Simulation summary

| compound | symmetry | case | measured | method | remark | result |
|---|---|---|---|---|---|---|
| chalcopyrite AgAlS2 | - | vanadium substitutional on Al, 1 in 8 | - | r²SCAN+D3(BJ)-ATM | - | total magnetic moment per cell 2 Bohr magnetons; maximum spin magnetic moment on a single atom 1.748 Bohr magnetons |
| TiMnGa4 | #123 | point defect Hf_{Ti}, 1 in 4 | - | r²SCAN | - | average DOS within approximately ±0.4 eV of the Fermi level 0.265 states/eV per atom |
| Sc4RuCu2Zn | #166 | neutral point defect V_{Ru}, 32-atom cell | - | r²SCAN | - | average DOS within approximately ±0.4 eV of the Fermi level 0.693 states/eV per atom |
| Hf2TaRu | #123 | (110)-oriented surface, 11.3 Å film | - | HSE | doubtful: it includes the strain energy of another functional's geometry | surface energy per unit area 2.2 J/m^2 |
| Ba2AgB2O6 | #12 | point defect Si_{B}, 1 in 6 | - | GGA-PBEsol | doubtful: the average over energy may be far from the value at the Fermi level itself, and can even change the other way | average DOS within approximately ±0.4 eV of the Fermi level 0.118 states/eV per atom |
| HfRuGa5 | #123 | point defect Ti_{Hf}, 1 in 4 | - | HSE | - | substitutional energy 0.4 eV |
| Cd3Zn3S2Se4 | #8 | point defect Al_{Zn} (site 2 of 3), 1 in 9 | - | HSE | doubtful: it includes the strain energy of another functional's geometry | substitutional energy 1.0 eV |
| CuV2F12 | #2 | isolated sheet, 1 layer | - | BEEF-vdW | - | EA 7.7 eV |
| PtAg2 | #10 | (100)-oriented surface, 20.8 Å film | - | r²SCAN | - | mean nearest-neighbour distance 2.790 Å; film thickness measured between the outermost atomic centers 19.00 Å; minimum atomic pair distance r_min 2.707 Å |
| Sr2V2O7 | #12 | - | Sr2V2O7 (P-1): band gap = 2.97 eV (powder, UV-visible absorption edge) | HSE | - | calculated maximum gap around the Fermi energy 5.010 eV; calculated occupied-unoccupied gap 5.010 eV |
| PtPdIn | #12 | (010)-oriented surface, 6.2 Å film | - | HSE | - | E_vac − E_F 4.6 eV |
| FeOsAl4 | #26 | - | - | rMGGAC | - | average DOS within approximately ±0.4 eV of the Fermi level 0.433 states/eV per atom; spin polarisation near the Fermi level 4.91 %; maximum spin magnetic moment on a single atom 1.803 Bohr magnetons |
| TaNi4Ga | C2/m | - | - | HISS | - | average DOS within approximately ±0.2 eV of the Fermi level 0.301 states/eV per atom |
| In3GaSe3S | - | neutral point defect S_{In} (next to 1 Ga and 3 Se) in a sheet, 32-atom cell, from the pure elements | - | HSE | - | defect formation energy 2.7 eV |
| U2Co2In | #127 | point defect Zn_{In}, 16.7% Zn | - | HSE | - | average DOS within approximately ±0.4 eV of the Fermi level 0.728 states/eV per atom |
| Ba2As | #139 | point defect Pb_{As}, 1 in 10 | - | r²SCAN | - | average DOS within approximately ±0.4 eV of the Fermi level 0.470 states/eV per atom |
| NbWAl6 | C2/m | (010) surface, 5.8 Å film | - | r²SCAN | - | surface energy per unit area 2.0 J/m^2 |
| Y2ZnGa3 | P3m1 | (11-20) surface, 8.7 Å film | - | BEEF-vdW | - | E_vac − E_F 4.2 eV |
| RhPt2Ge4 | #12 | (010)-oriented surface, 5.0 Å film | - | PBEsol+DMFT | - | max. long-lived d moment (PM state) 0.060 Bohr magnetons; largest instantaneous d-electron local moment 1.160 Bohr magnetons; quasiparticle mass enhancement factor m*/m_b 1.026 |
| VIr8 | #139 | - | - | HSEsol | - | average DOS within approximately ±0.2 eV of the Fermi level 0.671 states/eV per atom |
| AlB2-type TaB2 | - | (10-11)-oriented surface, 4.1 Å film | - | HISS | - | average DOS within approximately ±0.2 eV of the Fermi level 0.182 states/eV per atom |
| ScIr6Si4 | P-6m2 | neutral Ir vacancy (4-fold site), 33-atom cell, from the pure elements | - | r²SCAN+rVV10 | doubtful: it includes the strain energy of another functional's geometry | defect formation energy 1.7 eV |
| MoRu4Co | #187 | (11-20)-oriented surface, 6.7 Å film | - | HSE | doubtful | E_vac − E_F 4.1 eV |
| Nb2Sn3 | #64 | (001)-oriented surface, 14.2 Å film | - | HISS | - | average DOS within approximately ±0.2 eV of the Fermi level 0.419 states/eV per atom |